formula	space group	system	method	remark	result	lab value
YScAlN₃	P3m1	-	PET-OMAD-S+D3(BJ) (machine-learned potential)	-	elastic constant C44 128.9 GPa; Poisson's ratio (Hill average) 0.235; longitudinal speed of sound in a polycrystal 8.563 km/s; transverse speed of sound in a polycrystal 5.041 km/s; elastic Debye temperature 749.2 K	-
ordered CdS₀.₅Te₀.₅	P6₃mc	-	PBEsol+D3(BJ)	without LO-TO splitting	top optical phonon 302 cm-1	-
rock-salt BaTe	Fm-3m	-2.4% uniaxial strain along [001]	r2SCAN	-	volume 43.7 Å³/atom	unstrained BaTe (Fm-3m): volume = 42.62 Å³/atom (diffraction)
TiTaAl6	Cmmm	-2% biaxial strain in the (001) plane	PBEsol	-	density of states within about 0.2 eV of the Fermi level 0.298 states/eV per atom; energy relative to the unstrained cell 13.66 meV/atom; mean in-plane stress, positive in tension -7.214 GPa	-